Computed values

Experiment gives InGaO3 (P63/mmc) a volume of 11.42 Å³/atom (diffraction). Calculations on InGaO3 (R3c) with AM05 yield an average volume per atom of 11.2 A^3/atom. With DFT (PBEsol), we obtain for CoPt2NiGe4 (Pm) an average volume per atom of 14.5 A^3/atom. Calculations on Ag5CuGaSn (Pmm2) with PET-OMat-S (machine-learned potential) yield an average volume per atom of 17.7 A^3/atom. Calculations on filled skutterudite LaOs4P12 with PET-MAD-S 1.6 (machine-learned potential) yield an average volume per atom of 15.7 A^3/atom. Calculations on In2SbAs (P-4m2) (-1.5% [001] uniaxial strain) with MACE-MPA-0 (machine-learned potential) yield an average volume per atom of 32.7 A^3/atom. Calculations on CuPt-ordered Ga2PAs ((0001) plane strained biaxially by +1%) with GFN1-xTB (tight binding) yield an average volume per atom of 23.5 A^3/atom. Experimentally, Ru (P63/mmc) has a volume of 13.55 Å³/atom (diffraction). Calculations on face-centered cubic Ru with r2SCAN meta-GGA yield an average volume per atom of 13.6 A^3/atom. With PBE+D3(BJ), we obtain for Ga2SeS (P-3m1) (P-3m1 site ordering, fraction of unlike pairs = 0%) an average volume per atom of 23.2 A^3/atom. With PW91, we obtain for In5PSb4 (R3m) an average volume per atom of 34.8 A^3/atom. In experiments on unstrained InSb (F-43m), the volume is 33.98 Å³/atom (diffraction). Calculations on NaCl-type InSb (+0.5% [111] uniaxial strain) with DFT (PBEsol) yield an average volume per atom of 27.5 A^3/atom. In experiments on ScN (Fm-3m), the volume is 11.39 Å³/atom (diffraction). With DFT (PBEsol), we obtain for ScN (P6_3/mmc) (initial symmetry P63/mmc) an average volume per atom of 11.2 A^3/atom. Experimentally, KO (Cmce) has a volume of 19.10 Å³/atom (diffraction). Calculations on KO (P-62m) with LAK yield an average volume per atom of 17.9 A^3/atom.